Calculated properties

PET-OMAD-S (machine-learned potential) gives InGa2P2Sb in Cm an average volume per atom of 24 Å^3/atom.
PET-MAD-S 1.6+D3(BJ) (machine-learned potential) gives KPbSb in P63mc an average volume per atom of 37 Å^3/atom.
GGA-PBEsol gives cubic BAs in F$\bar{4}$3m an average volume per atom of 14 Å^3/atom. In experiments on it, the volume is 13.63 Å³/atom (diffraction).
LDA gives trigonal Sn$_2$SiS$_2$Se$_4$ in P3m1 (at 3 GPa) an average volume per atom of 21 Å^3/atom.
MS1 gives tetragonal NiSi in P4/nmm an average volume per atom of 11 Å^3/atom. Measurements on NiSi (Pnma) find a volume of 12.15 Å³/atom (diffraction).
PET-MAD-S 1.6 (machine-learned potential) gives tetragonal Ga$_2$BiSb in P$\bar{4}$m2 an average volume per atom of 31 Å^3/atom.
rSCAN gives cuprite Cu$_2$O (at 2 GPa) an average volume per atom of 13 Å^3/atom. Experimentally, Cu2O (Pn-3m) at ambient pressure has a volume of 12.97 Å³/atom (diffraction).
r2SCAN+rVV10 predicts that tetragonal CrMoNi$_8$ in P4/m has an average volume per atom of 11 Å^3/atom.
HSE predicts that trigonal GaAl$_5$SbAs$_5$ in P3m1 has an average volume per atom of 24 Å^3/atom.
HISS predicts that B1 InN (-1% uniaxial strain along [111]) has an average volume per atom of 12 Å^3/atom. In the lab, unstrained InN (P63mc) shows a volume of 15.39 Å³/atom (diffraction).
r2SCAN+D3(BJ) gives monoclinic ZrPtSe$_2$Te$_2$ in Cm an average volume per atom of 26 Å^3/atom.
PET-MAD-S 1.6+D3(BJ) (machine-learned potential) gives Ga2Te5 in Cmc21 an average volume per atom of 32 Å^3/atom.
sX-LDA gives L12 TaRh3 in Pm-3m an average volume per atom of 14 Å^3/atom. In experiments on it, the volume is 14.38 Å³/atom (diffraction).
r²SCAN gives tetragonal YNi$_2$Ga$_4$ in I4/mmm an average volume per atom of 15 Å^3/atom.
LDA gives hexagonal MgHgO$_2$ in P6$_3$/mmc an average volume per atom of 13 Å^3/atom.
LDA predicts that TiSnPtS6 in R3 (at 2 GPa) has an average volume per atom of 18 Å^3/atom.